Simulation summary

Task: estimate the PET-OMAD-S (machine-learned potential) result for CuIn₃Sb₂Te₂ (space group No. 115).
Answer: cell volume per atom 32.1 Å^3/atom

Task: estimate the LDA result for LaCN2Cl (space group P21/m).
Answer: cell volume per atom 15.2 Å^3/atom
In the lab, it shows a volume of 15.92 Å³/atom (diffraction).

Q: What does PBEsol give for Ga₄PAsSb₂ (space group No. 25) (+0.75% axial strain in the [010] direction)?
A: The cell volume per atom is 24.9 Å^3/atom.

Task: estimate the optB88-vdW result for SeOF2 (space group P1) (at 3 GPa).
Answer: cell volume per atom 14.0 Å^3/atom
When SeOF2 (Pca21) at ambient pressure is measured, the volume is 16.44 Å³/atom (diffraction).

Q: What does SevenNet-l3i5 (machine-learned potential) give for FeNiP (space group No. 189)?
A: The cell volume per atom is 10.9 Å^3/atom.

Task: estimate the HSE06 result for stannite-type Cu₂CdSiTe₄ (+3% equibiaxial strain in (110)).
Answer: cell volume per atom 29.4 Å^3/atom

Q: What does PBEsol give for wurtzite cadmium selenide (pressurized to 2 GPa)?
A: The cell volume per atom is 27.3 Å^3/atom.
Experimentally, CdSe (P63mc) at ambient pressure has a volume of 28.05 Å³/atom (diffraction).

Q: What does PBEsol give for CaAl₂Ga₂O₇ (space group No. 2)?
A: The cell volume per atom is 13.0 Å^3/atom.